ZrSn3Te8 (space group R-3m), As substituting for Te (next to 3 Sn), 12.5% As by PBEsol -> cell length a 7.928 Å, c-axis length 19.93 Å, avg. dopant–NN distance (3 neighbors) 2.716 Å, ΔV<sub>atom</sub>/V<sub>atom</sub> -2.603 %
t-Te by PBEsol -> cell length a 4.297 Å, c-axis length 5.951 Å; vs lab value: a = 4.45 Å (A8, 293 K)
rock-salt NaI by PBEsol -> cell length a 6.406 Å; vs lab value: a = 6.46 Å (rock-salt (B1), 298 K)
InCu<sub>7</sub>O<sub>4</sub> (space group C2/m), Mg<sub>Cu</sub> defect (site 1 of 4), 1 of 14 replaced by r2SCAN -> cell length a 6.022 Å, cell length b 5.957 Å, c-axis length 9.822 Å, avg. dopant–NN distance (2 neighbors) 1.928 Å, ΔV<sub>atom</sub>/V<sub>atom</sub> -0.762 %
NaYS2 (space group R-3m), Mg substituting for Na, 1 in 7 by r2SCAN -> cell length a 3.943 Å, c-axis length 19.45 Å, avg. dopant–NN distance (6 neighbors) 2.732 Å, ΔV<sub>atom</sub>/V<sub>atom</sub> -3.226 %
KCl (muriate of potash) (space group Pm-3m), Rb-for-K substitution, 1 in every 16 substituted by LDA -> cell length a 3.637 Å, avg. dopant–NN distance (8 neighbors) 3.189 Å, ΔV<sub>atom</sub>/V<sub>atom</sub> 0.914 %
cubic perovskite CsCdBr<sub>3</sub> by r2SCAN -> cell length a 5.545 Å, ρ 4.724 g/cc, average distance from each atom to its closest neighbor 3.002 Å, average distance from Cd to its 6 nearest neighbors 2.773 Å; vs lab value: a = 5.33 Å (diffraction); CsCdBr3 (hexagonal, P63/mmc): density 4.77 g/cm³
Sc3GaAlN5 (space group I4mm) by r2SCAN -> cell length a 3.111 Å, c-axis length 21.84 Å, ρ 4.740 g/cc, average distance from each atom to its closest neighbor 2.127 Å, average distance from Al to its 6 nearest neighbors 2.159 Å
NiO (space group R-3m), Sb<sub>Ni</sub> defect, 1 of 14 replaced by PBEsol -> cell length a 2.973 Å, c-axis length 7.195 Å, avg. dopant–NN distance (6 neighbors) 2.264 Å, ΔV<sub>atom</sub>/V<sub>atom</sub> 5.052 %
Sb4SeSTe4 (space group P1), Bi substituting for Te (site 1 of 4), 1 in 12 by r2SCAN -> cell length a 4.210 Å, cell length b 7.362 Å, c-axis length 10.76 Å, avg. dopant–NN distance (3 neighbors) 3.034 Å, ΔV<sub>atom</sub>/V<sub>atom</sub> -0.867 %
Ta<sub>2</sub>NbC<sub>3</sub> (space group P-3m1) by PBEsol -> cell length a 3.143 Å, c-axis length 7.691 Å, ρ 12.39 g/cc, average distance from each atom to its closest neighbor 2.216 Å, minimum atomic pair distance r<sub>min</sub> 2.211 Å
GeSi<sub>2</sub> (space group P3m1), As<sub>Si</sub> defect (next to 4 Si), 1 of 16 replaced by r2SCAN -> cell length a 3.912 Å, c-axis length 9.483 Å, avg. dopant–NN distance (4 neighbors) 2.445 Å, ΔV<sub>atom</sub>/V<sub>atom</sub> 0.283 %